Computed values

We ran r²SCAN on C₂NbPTa₂ (space group No. 6) and found that its cell volume per atom is 13.9 Å^3/atom. We ran GGA-PBE on the (010) surface of ZrTiSi2 (space group Pmc21) (10.4 Å film) and found that its surface energy γ is 2.27 J/m². We ran Stillinger-Weber (force field) on ZnTe (zinc telluride) and found that its Γ-point frequency of the computational cell's topmost phonon branch is 279.5 cm⁻¹. When HfOs₂(101̄0) surface (space group No. 194) (4.5 Å thick film) is calculated with PET-OMat-S (machine-learned potential), the surface energy γ is 2.68 J/m². We ran HSE06@PBE on a (11-20) film of RbSrCO3F (about 8 Å thick, with Se for the outermost O) and found that its calculated bandgap is 3.64 eV. When a 2D sheet of Bi₄Se₅Te (space group No. 12) (N = 2 layers) is calculated with HSE06@PBE, the calculated minimum direct band gap is 0.913 eV. We ran GGA-PBEsol on CoFeNi₂V₁₂ (space group No. 202) and found that its theoretical density is 7.209 g/cm3, its mean NN distance is 2.355 Å, its unit-cell parameter a is 9.194 Å, its average distance between Co and its 12 nearest neighbours is 2.574 Å and its average distance between Fe and its 12 nearest neighbours is 2.559 Å. When a 2D sheet of S₈SnTiZr₂ is calculated with GGA-PBEsol, the electron affinity is 5.69 eV. We ran LDA on Se₅Te (space group No. 1) and found that its calculated ε(lowest unoccupied) − ε(highest occupied) is 0.150 eV. When a (001) slab of InI (indium(I) iodide) (thickness of about 12 Å, with substitution of the outermost In by Tl) is calculated with r²SCAN, the calculated minimum direct band gap is 1.856 eV. When the (101̄0) surface of K₂TiF₆ (potassium hexafluorotitanate) (space group No. 164) (19.8 Å thick film) is calculated with GGA-PBEsol, the valence band maximum below the vacuum level is 7.45 eV. When a neutral N vacancy (V_N) (site 4 of 4) in Ge₃N₈Si₃ (space group No. 5) (28-atom simulation cell) is calculated with GGA-PBEsol, the average outward displacement of the defect's nearest neighbors is -0.064 Å and the max. displacement of host atoms is 0.159 Å. When a neutral Te-on-Pd antisite in PdPTe (space group Cm) (24-atom cell) is calculated with LDA, the density of states N(E) averaged over approximately EF ± 0.4 eV is 0.393 states/eV per atom. We ran LDA on a 2D sheet of GeSSeSn (space group No. 26) (layer number N = 1) (remark: doubtful) and found that its valence band maximum below the vacuum level is 4.79 eV. We ran GGA-PBE on neutral antisite Zn on the Mg sublattice (Zn_Mg) in MgO₄Zn₃ (space group No. 156) (32-atom simulation cell) and found that its calculated maximum gap around the Fermi energy is 1.082 eV and its calculated ε(lowest unoccupied) − ε(highest occupied) is 1.082 eV. When Mg0.25Zn0.75O (alloy, wurtzite, P63mc) is measured, the band gap is 3.8 eV (film, 300 K, optical absorption). When the (010) surface of GeSi2 (space group Imm2) (11.7 Å film, hydrogen-capped) is calculated with HSE06@PBE, the electron affinity is 3.30 eV.